Task: estimate the PBE result for the (11-20) surface of Si2GeSn (R3m) (6.2 Å film, hydrogen-capped).
Answer: calculated band gap 1.42 eV

Task: estimate the HSE06@PBE result for an ultrathin sheet of monoclinic ordered WSe1.5Te0.5 (No. 12) (2-layer stack).
Answer: calculated band gap 1.61 eV

Task: estimate the r2SCAN result for a D0a Cu3Al(100) slab (film 4.2 angstroms in thickness).
Answer: calculated band gap 0.00 eV

Task: estimate the LDA (VWN) result for orthorhombic TaNi3 (No. 59).
Answer: calculated band gap 0.00 eV

Q: What does r2SCAN+rVV10 give for monoclinic BiSbSeTe2 (No. 12) (remark: doubtful: the gap is so narrow that the bands may be crossed or inverted)?
A: The calculated band gap is 0.10 eV.

Measurements on GaAs0.75P0.25 (alloy, F-43m) find a band gap of 1.72 eV (film, photoluminescence).
Task: estimate the GW (G₀W₀@PBE) result for cubic ordered GaAs0.75P0.25 (No. 215).
Answer: calculated band gap 1.60 eV

Task: estimate the PBEsol result for an ultrathin sheet of MoReS4.
Answer: calculated band gap 0.00 eV

Experiment gives bulk SiC (2H, P63mc) a band gap of 3.2 eV.
Task: estimate the HSE06@PBE result for the (11-20) surface of 2H-SiC (P63mc) (4.6 Å film, hydrogen-capped).
Answer: calculated band gap 4.72 eV

Experimentally, bulk NaNO2 (Imm2) has an optical gap of 3.14 eV (293.15 K, optical absorption edge).
Q: What does MS2 give for a ferroelectric NaNO2(010) slab (film 8.1 angstroms in thickness)?
A: The calculated band gap is 2.26 eV.

Q: What does PBEsol give for a rhombohedral CdHgSTe(11-20) slab (No. 160) (film 6.6 angstroms in thickness)?
A: The calculated band gap is 1.02 eV.

Experimentally, SnS2 (P63mc) has a band gap of 2.22 eV (4-layer polytype, optical absorption).
Task: estimate the HSEsol result for 4H-SnS2.
Answer: calculated band gap 1.83 eV

As measured, InP (F-43m) has a band gap of 1.34 eV (298 K).
Q: What does PBE+D3 give for zincblende InP (No. 216)?
A: The calculated band gap is 0.87 eV.

Task: estimate the HSE06@PBE result for monoclinic Bi3SbSe3Te3 (No. 8).
Answer: calculated band gap 0.62 eV

Q: What does PBE give for trigonal FeAl2F9 (No. 164) (remark: doubtful)?
A: The calculated band gap is 1.86 eV.

Experiment gives YNbO4 (C2/c) an optical gap of 4.4 eV (at an unstated temperature, from Tauc plots of transmittance, on a single crystal).
Q: What does GW (G₀W₀@PBEsol) give for monoclinic YNbO4 (No. 4)?
A: The calculated band gap is 4.05 eV.

Task: estimate the PBE result for a cubic CsRbPtCl6(110) slab (No. 216) (film 14.7 angstroms in thickness).
Answer: calculated band gap 1.89 eV

Q: What does WC give for rhombohedral GeSb2Se2Te2 (No. 160)?
A: The calculated band gap is 0.45 eV.

Task: estimate the HSE06@PBE result for an ultrathin sheet of hexagonal ordered GaSe0.5S0.5 (No. 186) (2-layer stack).
Answer: calculated band gap 2.48 eV

Experimentally, bulk Bi2Se2Te (alloy, R-3m) has a band gap of 0.25 eV (ARPES at 10-80 K).
Task: estimate the HSE06@PBE result for an ultrathin sheet of skippenite (Bi2Se2Te) (No. 166) (3-layer stack).
Answer: calculated band gap 1.25 eV

Q: What does HSE06@PBE give for monoclinic KRb3Pd6Te8 (No. 5)?
A: The calculated band gap is 1.17 eV.

Measurements on bulk Cu (Fm-3m) find a band gap of 0 eV (a metal, no gap).
Task: estimate the WC result for a fcc Cu(110) slab (film 7.5 angstroms in thickness).
Answer: calculated band gap 0.00 eV

Task: estimate the HSE06 result for hexagonal LiY3S3Se2 (No. 189).
Answer: calculated band gap 3.14 eV

Q: What does HSE06@PBE give for a (001) slab of Sr2PdO3 (≈13 Å thick, Sr → Ba substitution at the outermost Sr sites)?
A: The calculated band gap is 1.88 eV.

In experiments on bulk W (Im-3m), the band gap is 0 eV (a metal, no gap).
Task: estimate the PBE result for a bcc W(110) slab (film 8.9 angstroms in thickness).
Answer: calculated band gap 0.00 eV

Q: What does RPBE give for a FeB-type HfSi(100) slab (No. 62) (film 10.3 angstroms in thickness)?
A: The calculated band gap is 0.00 eV.

Q: What does WC give for an ultrathin sheet of WTiTe4?
A: The calculated band gap is 0.00 eV.

Q: What does r2SCAN give for an ultrathin sheet of SiSe2?
A: The calculated band gap is 3.10 eV.

Experimentally, bulk GeBi2Te4 (R-3m) has a band gap of 0.18 eV.
Task: estimate the rev-vdW-DF2 result for an ultrathin sheet of rhombohedral GeBi2Te4 (No. 166) (1-layer-thick film).
Answer: calculated band gap 0.99 eV

Q: What does WC give for the (100) surface of NbW (Cmmm) (8.0 Å film)?
A: The calculated band gap is 0.00 eV.

Task: estimate the HSE06@PBE result for the (0001) surface of CO2 (P3221) (7.7 Å film).
Answer: calculated band gap 7.59 eV

Q: What does PBE give for the (010) surface of B2NAs (C2/m) (6.5 Å film)?
A: The calculated band gap is 0.31 eV.

Q: What does PBEsol give for an orthorhombic Ti3Co2NiSi3(110) slab (No. 38) (film 3.5 angstroms in thickness)?
A: The calculated band gap is 0.00 eV.